At the vdW-DF2 level, H₅PCl₂ [Imm2] shows an average volume per atom of 19.1 Å^3/atom.
According to HSE06+D3(BJ), C₈H₁₂N₄ [P1̄] (at a pressure of 2 GPa) has an average volume per atom of 8.2 Å^3/atom. As measured, C8H12N4 (P-1) at ambient pressure has a volume of 9.86 Å³/atom (183 K, diffraction).